First-principles data

Task: estimate the vdW-DF3-opt2 result for Sr$_{4}$PdCuZn$_{2}$ (P$\bar{6}$) (remark: doubtful).
Answer: density of states within about 0.4 eV of the Fermi level 0.711 states/eV per atom

Task: estimate the rSCAN result for TaNbCo4 (P-3m1).
Answer: density of states within about 0.4 eV of the Fermi level 1.205 states/eV per atom, spin polarisation near the Fermi level -17.99 % and largest spin moment on one atom 1.720 μB

Q: What does HSE06 give for WCr$_{2}$PtC (P4/mmm)?
A: The density of states within about 0.4 eV of the Fermi level is 0.389 states/eV per atom and the largest spin moment on one atom is 2.356 μB.

Q: What does OFR2 give for Co$_{2}$Cu$_{3}$NiAl$_{6}$ (Pm)?
A: The density of states within about 0.4 eV of the Fermi level is 0.386 states/eV per atom.

Task: estimate the PBEsol result for SnGePb4 (P-3m1).
Answer: density of states within about 0.4 eV of the Fermi level 0.296 states/eV per atom

Q: What does r2SCAN give for Ag$_{2}$CuAsSe$_{4}$ (Aem2)?
A: The density of states within about 0.4 eV of the Fermi level is 0.497 states/eV per atom.

Task: estimate the N12 result for Ta4MoSSe9 (R3m).
Answer: density of states within about 0.4 eV of the Fermi level 0.530 states/eV per atom

Q: What does PBEsol give for YLu$_{2}$Sc$_{3}$Pd$_{6}$ (Immm) (under uniaxial strain of +1% in the [001] direction)?
A: The density of states within about 0.4 eV of the Fermi level is 0.662 states/eV per atom, the energy relative to the unstrained cell is 0.629 meV/atom and the uniaxial stress, positive in tension is 1.063 GPa.

Task: estimate the HSE06 result for CaPd6Bi (Cmmm) (Cmmm order).
Answer: density of states within about 0.4 eV of the Fermi level 0.267 states/eV per atom

Q: What does WC give for FeIr$_{2}$Zn (P4/mmm) ((001)-plane biaxial strain: +2%)?
A: The density of states within about 0.4 eV of the Fermi level is 0.831 states/eV per atom and the largest spin moment on one atom is 2.525 μB.

Task: estimate the HSE06 result for UCu2Si2 (I4/mmm).
Answer: density of states within about 0.4 eV of the Fermi level 0.331 states/eV per atom and largest spin moment on one atom 2.372 μB
Experimentally, it has an ordered moment of 2 μB (for U, neutron powder diffraction).

Task: estimate the r²SCAN+rVV10 result for rhenium ditelluride (ReTe$_{2}$) (P$\bar{6}$m2) (constrained to the WTe$_{2}$ lattice).
Answer: density of states within about 0.4 eV of the Fermi level 0.486 states/eV per atom and spin polarisation near the Fermi level 70.65 %

Q: What does r2SCAN give for Mn$_{3}$Co$_{2}$Ni$_{7}$ (Pmmm) (8 GPa)?
A: The density of states within about 0.4 eV of the Fermi level is 0.735 states/eV per atom, the spin polarisation near the Fermi level is -26.94 % and the largest spin moment on one atom is 3.411 μB.

Q: What does LDA give for Ba$_{2}$AgAuIn (Pmmm)?
A: The density of states within about 0.4 eV of the Fermi level is 0.615 states/eV per atom.

Q: What does PBEsol give for WPO$_{4}$F (C2/c) ((001)-plane biaxial strain: -1%)?
A: The density of states within about 0.4 eV of the Fermi level is 0.698 states/eV per atom, the energy relative to the unstrained cell is 1.334 meV/atom and the mean in-plane stress, positive in tension is -1.267 GPa.

Q: What does PBEsol give for HfTi$_{3}$CN$_{2}$ (P1) (under uniaxial strain of -1.6% in the [100] direction)?
A: The density of states within about 0.4 eV of the Fermi level is 0.340 states/eV per atom, the energy relative to the unstrained cell is 3.067 meV/atom and the uniaxial stress, positive in tension is -5.455 GPa.

Task: estimate the PBEsol result for Sc4SiGe3 (Cm) (Cm order).
Answer: density of states within about 0.4 eV of the Fermi level 0.515 states/eV per atom

Task: estimate the TASK result for Mg$_{3}$W$_{2}$N$_{6}$ (I4/mmm).
Answer: density of states within about 0.4 eV of the Fermi level 0.059 states/eV per atom

Task: estimate the LDA result for Fe3SiTe2 (P63/mmc).
Answer: density of states within about 0.4 eV of the Fermi level 0.756 states/eV per atom, spin polarisation near the Fermi level -23.31 % and largest spin moment on one atom 2.533 μB

Task: estimate the AM05 result for Hf$_{4}$Mn$_{2}$Ir$_{4}$NiPtAl$_{4}$ (I$\bar{4}$2m).
Answer: density of states within about 0.4 eV of the Fermi level 0.495 states/eV per atom

Task: estimate the LDA result for Hf2Mn4Al3 (P-3m1) (spins ferromagnetic).
Answer: density of states within about 0.4 eV of the Fermi level 0.841 states/eV per atom, spin polarisation near the Fermi level -47.86 % and largest spin moment on one atom 1.200 μB

Q: What does PBEsol give for Ba$_{3}$NbFe$_{2}$S$_{9}$ (P$\bar{3}$m1)?
A: The density of states within about 0.4 eV of the Fermi level is 0.557 states/eV per atom, the spin polarisation near the Fermi level is -31.57 % and the largest spin moment on one atom is 2.650 μB.

Q: What does PBEsol give for Ba$_{2}$Mg$_{6}$Si$_{2}$Ge (Amm2)?
A: The density of states within about 0.4 eV of the Fermi level is 0.400 states/eV per atom.

Q: What does HSE06+D3(BJ) give for Ti4S2Se5Te (P3m1)?
A: The density of states within about 0.4 eV of the Fermi level is 0.211 states/eV per atom.

Task: estimate the r2SCAN result for Mn$_{2}$FeGa$_{3}$ (P4/mmm).
Answer: density of states within about 0.4 eV of the Fermi level 0.488 states/eV per atom, spin polarisation near the Fermi level -12.75 % and largest spin moment on one atom 3.171 μB

Task: estimate the r2SCAN result for SnSi5 (P3m1).
Answer: density of states within about 0.4 eV of the Fermi level 0.081 states/eV per atom

Task: estimate the PBEsol result for V$_{6}$MnCo (Cmmm) ((010)-plane biaxial strain: +1.5%).
Answer: density of states within about 0.4 eV of the Fermi level 0.913 states/eV per atom, energy relative to the unstrained cell 7.587 meV/atom and mean in-plane stress, positive in tension 6.474 GPa

Q: What does LAK give for SrPtAl (P2$_{1}$3) (constrained to the SrPtGa lattice)?
A: The density of states within about 0.4 eV of the Fermi level is 0.472 states/eV per atom.

Task: estimate the r²SCAN+rVV10 result for TaNbVWTe8 (Cm) (+1.5% biaxial strain in the (100) plane).
Answer: density of states within about 0.4 eV of the Fermi level 0.420 states/eV per atom, spin polarisation near the Fermi level -2.30 %, largest spin moment on one atom 1.664 μB, energy relative to the unstrained cell 4.515 meV/atom and mean in-plane stress, positive in tension 1.731 GPa

Task: estimate the HLE17 result for Y$_{2}$In$_{3}$GaN$_{6}$ (P4mm) (5 GPa).
Answer: density of states within about 0.4 eV of the Fermi level 0.207 states/eV per atom

Q: What does r2SCAN give for Hf$_{3}$CdC$_{2}$ (P6$_{3}$/mmc) (ε$_{biax}$ = +2.4% in the (11$\bar{2}$0) plane, all other strains zero)?
A: The density of states within about 0.4 eV of the Fermi level is 0.342 states/eV per atom and the mean in-plane stress, positive in tension is 7.505 GPa.

Task: estimate the r2SCAN result for CrSnS$_{2}$ (R$\bar{3}$m) (parallel spin configuration).
Answer: density of states within about 0.4 eV of the Fermi level 0.325 states/eV per atom, spin polarisation near the Fermi level 57.26 % and largest spin moment on one atom 2.712 μB